{"formula": "TaCl4", "sg": "C2/m", "xc": "rev-vdW-DF2", "V/N [Å³/atom]": 24.1, "experiment": "volume = 24.57 Å³/atom (diffraction)"}
{"formula": "BaPdGa", "sg": "No. 14", "xc": "r2SCAN", "V/N [Å³/atom]": 27.4}
{"formula": "AcCd2BiO6", "sg": "No. 146", "case": "R3 order with 40% unlike pairs", "xc": "HSE06", "V/N [Å³/atom]": 15.1}
{"formula": "HfMoSi2C4", "sg": "P3m1", "xc": "r2SCAN", "V/N [Å³/atom]": 12.4}
{"formula": "Mn3Pb", "sg": "No. 221", "xc": "r2SCAN+rVV10", "remark": "not the ground state", "V/N [Å³/atom]": 17.9}
{"formula": "tetragonal cesium lead bromide", "case": "-1.2% biaxial strain in the (001) plane", "xc": "HSE06", "V/N [Å³/atom]": 40.6, "experiment": "unstrained CsPbBr3 (Pnma): volume = 39.66 Å³/atom (293 K, diffraction)"}
{"formula": "BAl5N5Sb", "sg": "No. 156", "xc": "rev-vdW-DF2", "V/N [Å³/atom]": 12.4}
{"formula": "Co2CuAl3", "sg": "No. 123", "xc": "HSE06", "V/N [Å³/atom]": 11.8}
{"formula": "ScRhCoGe", "sg": "No. 216", "case": "at 15 GPa", "xc": "CHGNet 0.3.0 (machine-learned potential)", "V/N [Å³/atom]": 13.3}
{"formula": "BaSrHgSn", "sg": "No. 216", "xc": "LDA", "V/N [Å³/atom]": 32.1}
{"formula": "cadmium germanium phosphide chalcopyrite", "case": "+2.4% biaxial strain in the (110) plane", "xc": "r2SCAN", "V/N [Å³/atom]": 23.2, "experiment": "unstrained CdGeP2 (I-42d): volume = 22.15 Å³/atom (diffraction)"}
{"formula": "Co8Pt", "sg": "I4/mmm", "case": "+1% uniaxial strain along [110]", "xc": "MACE-MPA-0 (machine-learned potential)", "V/N [Å³/atom]": 11.6}
{"formula": "Cd3SbBr3", "sg": "No. 221", "xc": "LDA", "V/N [Å³/atom]": 26.3}
{"formula": "BaMoS4", "sg": "No. 88", "xc": "PBEsol", "V/N [Å³/atom]": 27.2}
{"formula": "V2Rh3Pt", "sg": "No. 65", "xc": "MACE-MPA-0 (machine-learned potential)", "V/N [Å³/atom]": 14.2}
{"formula": "MnP-type vanadium monosulfide", "xc": "r2SCAN", "V/N [Å³/atom]": 13.5, "experiment": "volume = 14.11 Å³/atom (diffraction)"}
{"formula": "Zr2TaVGe2", "sg": "No. 71", "xc": "SG4", "V/N [Å³/atom]": 17.3}
{"formula": "Mg2Ti4CN", "sg": "No. 164", "xc": "PET-OMAD-S (machine-learned potential)", "V/N [Å³/atom]": 14.6}
{"formula": "SrTaO3", "sg": "No. 140", "xc": "PBEsol", "V/N [Å³/atom]": 12.9}
{"formula": "BaSmPt4", "sg": "No. 216", "xc": "PBEsol", "V/N [Å³/atom]": 19.6}
{"formula": "Ba2Ca2AsBiS", "sg": "No. 107", "xc": "r2SCAN", "V/N [Å³/atom]": 34.5}
{"formula": "C24H15BiF6O8S8", "sg": "No. 2", "xc": "SevenNet-l3i5+D3(BJ) (machine-learned potential)", "V/N [Å³/atom]": 11.7}
{"formula": "ordered Ta0.5Nb0.5W2Mo", "sg": "No. 115", "xc": "PBEsol", "V/N [Å³/atom]": 15.9}
{"formula": "MnCoSe2", "sg": "No. 115", "xc": "r2SCAN+rVV10", "remark": "doubtful: it relaxed to a cell whose proportions differ from the given one's by over 8%", "V/N [Å³/atom]": 22.2}